Calculated properties

ordered Hf₀.₅Ti₀.₅B₂ (Pmmm, orthorhombic) by r²SCAN+SOC -> V/N 9.2 Å3/atom
VNbSiGe (Pmm2, orthorhombic), using the TiNbSiGe cell parameters by r2SCAN -> calculated energy band gap 0.00 eV
Nb₃Mn₂Fe (P4/mmm, tetragonal) by r2SCAN -> V/N 14.3 Å3/atom
rhombohedral KNbO3 (R3m) by PET-OMat-S+D3(BJ) (machine-learned potential) -> V/N 13.3 Å3/atom; vs experimental value: KNbO3 (P4mm): volume 12.98 Å³/atom (diffraction)
CoPd5 (Cmmm) by HSE06 -> near-Fermi-level density of states (DOS, window half-width ≈ 0.2 eV) 0.398 states/eV per atom, spin polarisation of the electronic states near the Fermi level -50.12 %, largest atomic spin magnetic moment 2.599 Bohr magnetons
WNbCSi (Pmm2, orthorhombic) by r2SCAN -> E_f -0.06 eV atom⁻¹
Cs2HgPo2 (C2/m) by PBEsol -> shortest bond length from Po to its first coordination sphere 2.714 Å, first-shell Po bond distance (max.) 2.714 Å
Rb₂YScSe₄ (P2/m, monoclinic), +2.4% strain along the [001] axis, no transverse cell relaxation by r2SCAN -> total energy per atom referenced to zero strain 3.788 meV per atom, uniaxial normal stress (compression negative) 1.685 GPa